PBEsol+U predicts that BaSrZrTiO6 in Pmmm (remark: doubtful: it includes the strain energy of another functional's geometry) has an energy of mixing ΔE_mix (reference states: Ba₂ZrTiO₆ and Sr₂ZrTiO₆, both in space group P4/mmm) of 1.992 meV/atom.

DFT-PBEsol predicts that the V_N⁰ defect (site 2 of 8) in ordered Ge₀.₅Si₂.₅N₄ in Pm, monoclinic (28-atom cell) has a calculated largest energy gap near the Fermi level of 1.418 eV and a calculated electronic gap between occupied and empty levels of 0.000 eV.

DFT-PBEsol predicts that In4Te5S in Cm (remark: doubtful) has a hole effective mass (harmonic mean over directions) of 0.535 m0.

DFT-PBEsol predicts that the (11-20) surface of PbCdTe2 in R-3m (8.8 Å film) has an electron affinity χ of 4.25 eV.

PBE+D3(BJ) gives an ultrathin sheet of ordered Bi₂Se₀.₅Te₂.₅ in P2/m, monoclinic (2 layers) an ionization energy of 5.03 eV.

DFT-PBEsol predicts that the (100) face of NbW intermetallic in Cmmm, orthorhombic (4.8 Å film) has a calculated VBM–CBM gap of 0.00 eV.

HSE06@PBE gives Pb substituting for Ca (next to 2 Se and 4 Te) in Ca4Te3Se in Pm-3m (1 in 16) a calculated largest energy gap near the Fermi level of 2.569 eV and a calculated electronic gap between occupied and empty levels of 2.569 eV.

r²SCAN+D3(BJ) predicts that the (110) surface of InN in F-43m (7.1 Å film) has an electron affinity χ of 4.62 eV. Measurements on InN (P63mc) find an electron affinity of 5.8 eV.

DFT (LDA) gives the monoclinic AlGaO₃ (001) surface in C2/m, monoclinic (16.5 Å film) a calculated lowest direct bandgap of 1.786 eV. In experiments on AlGaO3 (alloy, R-3c), the band gap is 6.45 eV (film, XPS energy-loss onset).

DFT (LDA) gives the ordered InP₀.₅Sb₀.₅ (112̄0) surface in R3m, rhombohedral (4.4 Å film) a surface energy per unit area of 0.51 J/m^2.

r²SCAN+D3(BJ)-ATM predicts that ordered YGaAl₀.₅In₀.₅N₃ in P1, triclinic has a hole effective mass (harmonic mean over directions) of 1.440 m0.

DFT-PBEsol gives the (101) face of cobalt boride (Co₂B) in I4/mcm, tetragonal (7.9 Å film) a surface energy per unit area of 3.14 J/m^2.

DFT-PBEsol gives the (11-20) surface of HfZr in P-6m2 (9.5 Å film) a work function of 3.20 eV.

HSE06@PBE predicts that the (10-10) surface of wurtzite ZnSe in P63mc (6.9 Å film) has a calculated VBM–CBM gap of 2.90 eV. Experimentally, bulk ZnSe (wurtzite, P63mc) has a band gap of 2.8 eV (0 K, direct).

DFT-PBEsol predicts that the gamma′-Co₃Ti (111) surface (4.1 Å film) (remark: doubtful) has a net magnetic moment μ of 0.76 μB/atom.

DFT-PBEsol gives the (10-10) surface of LiSbTe2 in P-3m1 (7.4 Å film) an electron affinity χ of 4.10 eV.

DFT (LDA) gives the (110) face of vanadium boride (VB) in Fm3̄m, cubic (10.6 Å film) (remark: doubtful: it includes the strain energy of another functional's geometry) a surface energy per unit area of 4.41 J/m^2.

PET-OMat-S (machine-learned potential) predicts that I substituting for Te in MnTe in Cmcm (1 in 16) (remark: doubtful) has a ΔE_sub of 0.50 eV.

DFT (r2SCAN) predicts that ordered Mg₀.₂Zn₀.₈O in I4̄m2, tetragonal has a lattice parameter a of 3.228 Å and a cell length c of 22.74 Å.

rev-vdW-DF2 predicts that the V_Te⁰ defect (site 3 of 4) in ordered W₀.₂₅Mo₀.₇₅Te₂ in Pmm2, orthorhombic (24-atom cell) has a mean radial displacement of the defect's first coordination shell (positive outward) of -0.082 Å and a maximum host-atom displacement of 0.102 Å.

r²SCAN+D3(BJ) gives an ultrathin sheet of ordered Sn₀.₅Ge₀.₅Bi₂Se₄ in Cm, monoclinic (1 layer) (remark: doubtful) an ionization energy of 5.80 eV.

DFT (r2SCAN) predicts that the (001) surface of fcc La in Fm-3m (10.3 Å film) (remark: doubtful) has a N(E) within ~0.2 eV of E_F of 1.902 states/eV per atom.

DFT-PBE gives the V_Ti⁰ defect (site 1 of 3) in hafnium titanium nitride (HfTi₂N₃) in P2/m, monoclinic (24-atom cell) a N(E) within ~0.4 eV of E_F of 0.344 states/eV per atom.

PBE+D3(BJ) gives a sheet of Bi3Se4 in R-3m (2 layers) a cleavage energy of 0.40 J/m^2.